{"formula": "wolframite-type nickel molybdate", "xc": "PBEsol+U", "magnetization M [μB per atom]": 0.3}
{"formula": "Co1 Pb1 Rh2", "sg": "I4/mmm", "case": "[001], [100] shear strain component = +1.5%", "xc": "DFT (PBEsol)", "mean distance to the closest neighbouring atom [angstrom]": 2.701, "shortest Pb–X distance (X in the first shell) [angstrom]": 2.708, "longest Pb–X distance (X = first-shell neighbor) [angstrom]": 2.856}
{"formula": "vanadium dioxide(R)", "case": "uniaxial [110] strain of -3%", "xc": "DFT (PBEsol)", "volume [Å3/atom]": 9, "expt.": "unstrained VO2 (P42/mnm): volume 9.77 Å³/atom (diffraction)"}
{"formula": "Mo2Co", "sg": "I4/mcm", "case": "-1.5% uniaxial strain along [110]", "xc": "DFT (PBEsol)", "DOS within ~0.2 eV of E_F [states/eV per atom]": 1.065, "total energy per atom referenced to zero strain [meV/atom]": 2.674, "uniaxial stress (tension positive) [GPa]": -4.324}
{"formula": "Ge1 Si5", "sg": "P3m1", "xc": "DFT (PBEsol)", "calculated electronic band gap [eV]": 0.2}
{"formula": "Cd1 I2 O2 Sr2", "sg": "C2/m", "xc": "r2SCAN-L", "hole effective mass (harmonic mean over directions) [m0]": 1.231}
{"formula": "Co4 Rh1", "sg": "I4/m", "xc": "DFT (r2SCAN)", "remark": "doubtful: it includes the strain energy of another functional's geometry", "heat of formation [eV atom⁻¹]": 0.0}
{"formula": "Ge2 Sc2 Se7", "sg": "C2/m", "xc": "DFT (r2SCAN)", "DOS within ~0.4 eV of E_F [states/eV per atom]": 0.163}
{"formula": "calcium ferrite-type CaAl2O4", "sg": "Pnma", "case": "at 12 GPa", "xc": "EV93", "effective mass of electrons [m0]": 0.89}
{"formula": "In5 P1 Sb4", "sg": "Cmmm", "case": "under 1 GPa", "xc": "DFT (PBEsol)", "volume [Å3/atom]": 25}
{"formula": "cubic sodium selenoantimonate", "case": "under 1.5 GPa", "xc": "GW (G0W0 from PBE)", "calculated minimum direct energy gap [eV]": 1.906}
{"formula": "Fe5 Pd3 Pt2", "sg": "P2/m", "xc": "optB86b-vdW", "DOS within ~0.2 eV of E_F [states/eV per atom]": 0.649, "spin polarization around the Fermi energy [%]": -44.77, "highest spin magnetic moment among all atomic sites [μB]": 2.859}
{"formula": "O8 Sc1 Ta2 Ti1", "sg": "P2", "case": "lattice parameters set to LuScTa₂O₈ values", "xc": "DFT (r2SCAN)", "mean distance to the closest neighbouring atom [angstrom]": 1.980, "mean bond length between the Ti site and its 6 nearest neighbours [angstrom]": 2.113}
{"formula": "Na2TeF6", "sg": "P-31m", "case": "P-31m order with 33% unlike pairs", "xc": "DFT (r2SCAN)", "heat of formation [eV atom⁻¹]": -2.2}
{"formula": "MoPd3Te2Se6", "sg": "P1", "xc": "DFT (r2SCAN)", "crystallographic density D_x [g cm⁻³]": 7.094, "mean distance to the closest neighbouring atom [angstrom]": 2.521, "cell parameter a [angstrom]": 6.617, "unit-cell edge length b [angstrom]": 6.775, "unit-cell edge length c [angstrom]": 7.399, "mean bond length between the Mo site and its 6 nearest neighbours [angstrom]": 2.589}
{"formula": "Ge2 S2 Te1 Zn1", "sg": "P-3m1", "xc": "MACE-MPA-0 (machine-learned potential)", "C11 [GPa]": 33.46, "C12 [GPa]": 111.9, "C13 [GPa]": 56.05, "C33 [GPa]": 103.6, "C44 [GPa]": 30.78}